Calculations on RbAuSe (#63) (biaxially strained by +1.5% in the (001) plane) with r2SCAN yield a calculated minimum direct band gap of 2.369 eV.

With PBE, we obtain for CdInNH2 (#187) a N(E) within ~0.2 eV of EF of 0.326 states/eV per atom.

Calculations on NbWS2Te2 (#156) (+3% axial strain in the [11-20] direction) with PBE+D3(BJ) yield a unit-cell edge length a of 3.396 Å, a c lattice constant of 12.79 Å, a density of 7.617 g/cc, a mean nearest-neighbour distance of 2.535 Å, a shortest center-to-vertex distance in the Te coordination polyhedron of 2.715 Å and a distance from tellurium to the furthest atom in its first coordination sphere of 2.794 Å.

Calculations on ordered Si0.5Ge0.25Sn0.25 (#156) (biaxially strained by -3% in the (0001) plane) with PBE yield a lowest optical-branch frequency at the BZ center (negative for an imaginary mode) of 54.68 cm-1.

Calculations on zincblende cadmium(II) sulfide (#216) ((111) in-plane biaxial strain of +3%, no out-of-plane cell relaxation) with RPBE+D3 yield an electron effective mass of 0.13 m0. As measured, unstrained CdS (hexagonal, P63mc) has an electron mass of 0.21 m_e.

Calculations on GeSn2N4 (P21/m) (-1% uniaxial strain along [001]) with PBEsol yield an electron effective mass of 0.13 m0.

With r2SCAN, we obtain for Mg2GeZnO4 (#123) a mean atomic volume of 10.5 Å^3/atom.

With PET-OMat-S (machine-learned potential), we obtain for ZrNb4AlN6 (#156) a mean atomic volume of 10.8 Å^3/atom.

Calculations on W5Mo (#65) with rev-vdW-DF2 yield a N(E) within ~0.2 eV of EF of 0.507 states/eV per atom.

Calculations on PbTaO3Se (#38) (fixed PbRuO3Se cell) with PBE yield a N(E) within ~0.2 eV of EF of 0.626 states/eV per atom.

With PBE+U, we obtain for Ni2Mn5VO12 (C2/m) a mean atomic volume of 10.3 Å^3/atom.

With SevenNet-l3i5 (machine-learned potential), we obtain for CdO (Fm-3m) a formation energy from the elements of -1.02 eV atom⁻¹. Experimentally, CdO (Fm-3m) has a formation enthalpy of -258.4 kJ/mol (298 K, Kubaschewski thermochemical tables).

Calculations on ordered W0.75Mo0.25S2 (#187) (biaxially strained by +1.5% in the (0001) plane) with PBE+D3(BJ) yield a mean atomic volume of 17.8 Å^3/atom.

Calculations on Li2SnPbI6 (P4/m) with PBE yield an electron effective mass of 0.14 m0.

Calculations on natrite (disodium carbonate) with LDA yield an electron effective mass of 0.62 m0.

Calculations on La2Ni5Cu5 (#47) with PBE yield a unit-cell edge length a of 3.970 Å, a lattice constant b of 5.129 Å and a c lattice constant of 8.851 Å.